First-principles data

EAM (force field) run on B2 MgAu (space group Pm-3m) finished: single-crystal elastic constant C11 = 86.19 GPa, single-crystal elastic constant C12 = 103.2 GPa, single-crystal elastic constant C44 = 65.94 GPa
PET-OMat-S (machine-learned potential) run on tetragonal MgGeSi2N4 (space group I-4) finished: single-crystal elastic constant C11 = 258.0 GPa, single-crystal elastic constant C12 = 100.4 GPa, single-crystal elastic constant C13 = 134.1 GPa, single-crystal elastic constant C33 = 153.1 GPa, single-crystal elastic constant C44 = -371.9 GPa
PET-OMAD-S (machine-learned potential) run on rhombohedral MgRuAs2 (space group R3m) finished: single-crystal elastic constant C11 = 54.24 GPa, single-crystal elastic constant C12 = 148.8 GPa, single-crystal elastic constant C13 = 47.07 GPa, single-crystal elastic constant C33 = 52.30 GPa, single-crystal elastic constant C44 = -354.4 GPa
MACE-MPA-0 (machine-learned potential) run on cubic InRuF4 (space group P-43m) finished: single-crystal elastic constant C11 = 66.55 GPa, single-crystal elastic constant C12 = 61.12 GPa, single-crystal elastic constant C44 = -1.77 GPa
PET-OMat-S (machine-learned potential) run on cubic VFe2Si (space group Fm-3m) finished: single-crystal elastic constant C11 = 216.5 GPa, single-crystal elastic constant C12 = 249.2 GPa, single-crystal elastic constant C44 = 109.0 GPa
SevenNet-0 (machine-learned potential) run on tetragonal IrNiCu4Ga4 (space group P4mm) (remark: doubtful: it relaxed to a cell whose proportions differ from the given one's by over 8%) finished: single-crystal elastic constant C11 = 137.1 GPa, single-crystal elastic constant C12 = 142.1 GPa, single-crystal elastic constant C13 = 129.8 GPa, single-crystal elastic constant C33 = 215.4 GPa, single-crystal elastic constant C44 = 23.83 GPa
PBEsol run on cubic CdCr2Se4 (space group Fd-3m), with the lattice vectors of CdCr2S4 finished: single-crystal elastic constant C11 = 142.6 GPa, single-crystal elastic constant C12 = 144.0 GPa, single-crystal elastic constant C44 = 26.07 GPa, highest spin moment of any atom = 2.601 μB
MACE-MPA-0+D3(BJ) (machine-learned potential) run on Cs2Zn3N2Se (space group P6/mmm) finished: single-crystal elastic constant C11 = 60.93 GPa, single-crystal elastic constant C12 = 62.51 GPa, single-crystal elastic constant C13 = -0.58 GPa, single-crystal elastic constant C33 = 38.02 GPa, single-crystal elastic constant C44 = -11.23 GPa
SevenNet-l3i5+D3(BJ) (machine-learned potential) run on rhombohedral BaCdOS (space group R3m) (remark: doubtful: the cell is unstable against strain in DFT) finished: single-crystal elastic constant C11 = -303.1 GPa, single-crystal elastic constant C12 = 438.6 GPa, single-crystal elastic constant C13 = 38.32 GPa, single-crystal elastic constant C33 = 73.16 GPa, single-crystal elastic constant C44 = -98.36 GPa
PET-OMAD-S (machine-learned potential) run on rhombohedral PbHgAsBr (space group R3m) finished: single-crystal elastic constant C11 = 30.91 GPa, single-crystal elastic constant C12 = 12.10 GPa, single-crystal elastic constant C13 = 3.99 GPa, single-crystal elastic constant C33 = 14.29 GPa, single-crystal elastic constant C44 = -3.31 GPa
PBEsol run on trigonal Li2CuCl3 (space group P-3m1) (remark: doubtful: the cell is unstable against strain in DFT) finished: single-crystal elastic constant C11 = 68.09 GPa, single-crystal elastic constant C12 = 35.58 GPa, single-crystal elastic constant C13 = 30.25 GPa, single-crystal elastic constant C33 = 72.23 GPa, single-crystal elastic constant C44 = -0.69 GPa
PBEsol run on rhombohedral Ba2LaRuO6 (space group R-3) (remark: not the ground state) finished: single-crystal elastic constant C11 = 171.4 GPa, single-crystal elastic constant C12 = 136.1 GPa, single-crystal elastic constant C13 = 103.1 GPa, single-crystal elastic constant C33 = 172.8 GPa, single-crystal elastic constant C44 = 32.75 GPa, highest spin moment of any atom = 1.490 μB [lab value: Ba2LaRuO6 (P-1): ordered moment 1.96 μB (powder, for Ru, neutron diffraction)]